First-principles data

Task: estimate the GGA-PBEsol result for Ga2AgLiO4 [P3m1] (+1.2% uniaxial strain along [0001]).
Answer: cell volume per atom 12.1 Å³/atom

Q: What does GFN1-xTB (tight binding) give for ordered In0.5Ga1.5O3 [R3]?
A: The cell volume per atom is 11.1 Å³/atom.

Q: What does MEAM (force field) give for CuPd3 [Cmmm]?
A: The cell volume per atom is 13.8 Å³/atom.

Q: What does GFN1-xTB (tight binding) give for rock-salt silver bromide [Fm-3m] (at 2 GPa)?
A: The cell volume per atom is 24.3 Å³/atom.
When AgBr (Fm-3m) at ambient pressure is measured, the volume is 24.07 Å³/atom (diffraction).